First-principles data

formula & symmetry & system & theory & remark & result & measured \\
\hline
RuPd3GeSi3 & R3, no. 146 & - & MACE-MPA-0 (machine-learned potential) & - & formation enthalpy -0.45 eV atom⁻¹ & - \\
CrGa3 & I4/mmm, no. 139 & - & PBEsol+DMFT & not the ground state & largest paramagnetic-state d-shell local moment at long times 2.583 μ_B; maximum short-time (τ = 0) d-shell moment 3.082 μ_B & - \\
InGa3Sb3As & R3m, no. 160 & - & EV93 & - & calculated smallest direct gap 0.267 eV & - \\
Lu2O3 & P-3m1 & on the lattice of Tb2O3 & HSE06 & - & calculated smallest direct gap 5.193 eV & unstrained Lu2O3 (cubic, Ia-3): band gap 5.8 eV \\
ScInAl2O6 & Cm, no. 8 & - & r2SCAN & - & ρ 4.839 g/cc; mean distance to the closest neighbouring atom 1.918 Å; lattice constant a 11.06 Å; b-axis length 3.019 Å; lattice constant c 6.590 Å; conventional-cell β 104.9 ° & - \\
AuSb2 & Fm-3m, no. 225 & - & PET-OMAD-S (machine-learned potential) & - & average volume per atom 25.9 A^3/atom & volume 24.57 Å³/atom (diffraction) \\
Cs2MgSnTe4 & I-42m, no. 121 & - & r2SCAN & - & K0 16 GPa & - \\
HfTiVTe6 & P3m1, no. 156 & - & HSE06+D3(BJ) & - & maximum local spin moment 1.853 μ_B & - \\